Formula; Space group; Case; Theory; Remark; net magnetic moment μ [Bohr magnetons per atom]; experimental value
BaLaFeSnO6; Pc, monoclinic; -; vdW-DF-cx; not the ground state; 0.5; -
MnFeGe; Pmmn; at 4 GPa; HSE06; -; 2.3; -
Cr3GaC2; P63/mmc, hexagonal; -; HSEsol; -; 1.1; -
Fe7Ga; I4/mmm, tetragonal; -; PBEsol; -; 1.9; -
VAu5Ag2; I4/mmm, tetragonal; -; HSE06; -; 0.3; -
MnRhPd6; P4/mmm, tetragonal; -; LDA; doubtful; 0.0; -
D019 WCo3; -; -0.8% biaxial strain in the (10-10) plane; r2SCAN; -; 0.4; -
Fe3Ni2; P4/mmm, tetragonal; -; HSE06; -; 2.0; Fe0.6Ni0.4 (alloy, Fm-3m): saturation moment per atom 1.82 μB
strontium iron niobate; C2/m, monoclinic; +2.4% uniaxial strain along [010]; LDA; not the ground state; 0.4; -
Pu2SOBr2; P-4m2, tetragonal; -; r2SCAN; -; 1.7; -
Ba4ZrSn2RuO12; R-3m, rhombohedral; -; BEEF-vdW; -; 0.1; -
VFe; Imma, orthorhombic; -; PBEsol; -; 0.4; VFe (Pm-3m): saturation moment per atom 0.41 μB (saturation magnetisation)